First-principles data

| Compound | Space group | System | measured | Functional | Remark | Result |
|---|---|---|---|---|---|---|
| Ge3Si3N8 | C2 | biaxially strained by -2% in the (100) plane | - | PBE | doubtful | harmonic mean of the directional hole effective masses 1.352 m_0 |
| SnSi5C6 | P3m1 | - | - | PBE | - | harmonic mean of the directional hole effective masses 0.619 m_0; shear modulus (VRH average) 155.2 GPa; Hill Young's modulus E_H 366.7 GPa; elastic stiffness coefficient c11 417.1 GPa; elastic stiffness coefficient c12 95.45 GPa |
| antifluorite K2Te | - | sheared by +6.75% between the [001] and [110] axes | - | r2SCAN+D3(BJ) | doubtful | harmonic mean of the directional hole effective masses 2.325 m_0 |
| α-Zr2N2S | - | - | - | PBEsol | - | harmonic mean of the directional hole effective masses 0.412 m_0 |
| CdZnF4 | I41/amd | - | - | PBE | doubtful | harmonic mean of the directional hole effective masses 2.599 m_0 |
| InGa3O6 | Cm | -2% uniaxial strain along [100] | - | vdW-DF2 | doubtful | harmonic mean of the directional hole effective masses 3.528 m_0 |
| InS | - | 2D sheet, in-plane uniaxial ε = +1.5%, ⊥ shortest lattice translation | - | PBE+SOC | doubtful | harmonic mean of the directional hole effective masses 3.125 m_0 |
| cubic CsPbBr3 | Pm-3m | - | CsPbBr3 (Pnma): hole mass = 0.26 m_e (angle-resolved photoelectron spectroscopy) | LDA | - | harmonic mean of the directional hole effective masses 0.103 m_0 |
| HfGe2Si3N8 | Pm | under biaxial strain of +1.6% in the (100) plane, other dimensions fixed | - | r2SCAN | doubtful | harmonic mean of the directional hole effective masses 1.560 m_0 |
| ZrGe2N4 | R3m | +1.5% strain applied along the [0001] axis | - | WC | - | harmonic mean of the directional hole effective masses 0.908 m_0 |
| SnHfO4 | P-421m | +1.5% strain applied along the [110] axis | - | r2SCAN | - | harmonic mean of the directional hole effective masses 1.719 m_0; strain energy E_s 3.036 meV per atom; uniaxial stress (tension positive) 5.548 GPa |
| InGa5P3As3 | P3m1 | under an applied pressure of 1.5 GPa | - | LDA | - | harmonic mean of the directional hole effective masses 0.081 m_0 |
| CdZn3Te4 | P3m1 | - | - | optB88-vdW | - | harmonic mean of the directional hole effective masses 0.205 m_0 |
| HfTiO4 | I-4m2 | biaxially strained by +1% in the (110) plane | - | LDA | doubtful | harmonic mean of the directional hole effective masses 2.540 m_0 |
| Mg2TiGeO6 | R3 | - | - | AM05 | - | harmonic mean of the directional hole effective masses 1.610 m_0 |
| In2Al3N5 | R3m | biaxially strained by +1% in the (0001) plane | - | PBEsol | - | harmonic mean of the directional hole effective masses 0.522 m_0; strain energy E_s 2.575 meV per atom; avg. in-plane stress (+ = tension) 3.438 GPa |
| ScGaInAlO6 | Cm | +1.6% uniaxial strain along [010] | - | PBEsol | doubtful | harmonic mean of the directional hole effective masses 1.931 m_0 |
| SrPbTi2O6 | P4/mmm | using the SrPbSn2O6 cell parameters | - | PBEsol | doubtful | harmonic mean of the directional hole effective masses 1.621 m_0 |
| LiGeTaO5 | C2/c | - | - | PBE | doubtful | harmonic mean of the directional hole effective masses 3.572 m_0 |
| SrPbZr2O6 | Pmm2 | under biaxial strain of +1.6% in the (010) plane, other dimensions fixed | - | PBEsol | doubtful | harmonic mean of the directional hole effective masses 1.906 m_0 |
| Li4PbSe2I2 | P4/mmm | - | - | PBEsol | - | harmonic mean of the directional hole effective masses 0.824 m_0; shear modulus (VRH average) 11.14 GPa; Hill Young's modulus E_H 29.21 GPa; elastic stiffness coefficient c11 42.72 GPa; elastic stiffness coefficient c12 22.20 GPa |
| In2GaAlN4 | P3m1 | biaxially strained by +0.5% in the (0001) plane | - | PBEsol | - | harmonic mean of the directional hole effective masses 0.276 m_0; strain energy E_s 0.549 meV per atom; avg. in-plane stress (+ = tension) 1.473 GPa |
| ScAlO3 | R-3c | - | - | AM05 | doubtful: the differences between the cells may be largely numerical noise or rounding | harmonic mean of the directional hole effective masses 0.919 m_0 |
| cubic perovskite BaZrO3 | - | - | - | r2SCAN | doubtful | harmonic mean of the directional hole effective masses 1.242 m_0 |